1. O5SnW (Cm, no. 8), at 5 GPa: r2SCAN meta-GGA average volume per atom 12.3 Å^3/atom
2. W2MoO9 (Cmmm), +1.2% biaxial strain in the (001) plane: PET-OMat-S (machine-learned potential) average volume per atom 15.9 Å^3/atom
3. ZrSb2 (Fddd): DFT (PBE) average volume per atom 23.5 Å^3/atom [measured: ZrSb2 (Pnnm): volume 24.13 Å³/atom (diffraction)]
4. CoFe (P21/m): MACE-MPA-0 (machine-learned potential) average volume per atom 11.6 Å^3/atom [measured: CoFe (Pm-3m): volume 11.66 Å³/atom (diffraction)]
5. BiS3Sb (C2/m, no. 12): DFT-LDA average volume per atom 22.8 Å^3/atom
6. cubic CMo (Fm-3m, no. 225): DFT (PBE) average volume per atom 10.4 Å^3/atom
7. O4TaTi (P-4m2, no. 115), at 2.5 GPa: DFT (PBEsol) average volume per atom 9.9 Å^3/atom
8. Hf2N4TiV (P4mm, no. 99), at 4 GPa: DFT (PBEsol) average volume per atom 10.2 Å^3/atom
9. GeN8Si2Zr3 (Pm, no. 6): PET-OMAD-S (machine-learned potential) average volume per atom 13.5 Å^3/atom
10. CeMo2CSi2 (P4/mmm), +0.5% biaxial strain in the (110) plane: DFT (PBEsol) average volume per atom 15.5 Å^3/atom
11. Pt2Si2Th (I4/mmm, no. 139), -1.2% biaxial strain in the (100) plane: PET-MAD-S 1.6 (machine-learned potential) average volume per atom 17.4 Å^3/atom
12. calcio-olivine (Ca2O4Si), -2% biaxial strain in the (100) plane: DFT (PBEsol) average volume per atom 13.4 Å^3/atom [measured: unstrained Ca2O4Si (Pnma): volume 13.72 Å³/atom (diffraction)]
13. C14 Co2Ta (P6_3/mmc, no. 194): DFT (PBE) average volume per atom 12.6 Å^3/atom [measured: Co2Ta (Fd-3m): volume 12.59 Å³/atom (diffraction)]
14. alpha-quartz O2Si (P3_221, no. 154): DFT (PBE) average volume per atom 13.4 Å^3/atom [measured: volume 13.03 Å³/atom (diffraction)]
15. ordered PtGe0.125Si0.875 (Pm, no. 6): r2SCAN meta-GGA average volume per atom 15.3 Å^3/atom
16. Al2GaSb3 (I-4m2, no. 119): PET-MAD-S 1.6 (machine-learned potential) average volume per atom 29.3 Å^3/atom
17. LiAg3Cl4 (C2/m), +1.5% biaxial strain in the (001) plane: PET-MAD-S 1.6 (machine-learned potential) average volume per atom 20.7 Å^3/atom
18. zinc-blende SZn (F-43m, no. 216), -3.6% biaxial strain in the (001) plane: DFT (PBE) average volume per atom 19.5 Å^3/atom [measured: unstrained SZn (F-43m): volume 19.78 Å³/atom (diffraction)]
19. HfNb7C2N6 (Pmm2), -1.2% biaxial strain in the (100) plane: r2SCAN meta-GGA average volume per atom 10.8 Å^3/atom
20. manganochromite (Cr2MnO4): PET-OMat-S (machine-learned potential) average volume per atom 11.4 Å^3/atom [measured: volume 10.72 Å³/atom (diffraction)]
21. BaCaF2Cl2 (R-3m), at 2 GPa: PET-OMAD-S (machine-learned potential) average volume per atom 21.9 Å^3/atom
22. demicheleite-(Cl) (BiClS) (Pnma, no. 62), -0.5% biaxial strain in the (001) plane: r²SCAN+D3(BJ) average volume per atom 25.7 Å^3/atom [measured: unstrained BiClS (Pnma): volume 25.33 Å³/atom (diffraction)]
23. CuPt-ordered GaP0.5As0.5 (R3m, no. 160): DFT (PBEsol) average volume per atom 21.3 Å^3/atom
24. In2GaAlN4 (P3m1): GFN1-xTB (tight binding) average volume per atom 14.9 Å^3/atom
25. MnRhNiGe (F-43m): DFT (PBEsol) average volume per atom 12.7 Å^3/atom
26. ordered Ba3Si0.5Ge0.5O5 (I-42m, no. 121): DFT (PBEsol) average volume per atom 16.9 Å^3/atom
27. LiNa2Te3 (Cmcm, no. 63): PET-MAD-S 1.6 (machine-learned potential) average volume per atom 29.7 Å^3/atom
28. Fe7W (Im-3m, no. 229): PW91 average volume per atom 11.9 Å^3/atom
29. C2SiZr (R3m, no. 160), +3% biaxial strain in the (0001) plane: DFT (PBE) average volume per atom 14.1 Å^3/atom
30. CoFePt (P3m1, no. 156): EAM (force field) average volume per atom 12.3 Å^3/atom
31. Ge2NiPd2Ru (P-6m2, no. 187): DFT (PBEsol) average volume per atom 13.6 Å^3/atom
32. Ag2HgSn (F-43m, no. 216): revTPSS average volume per atom 20.1 Å^3/atom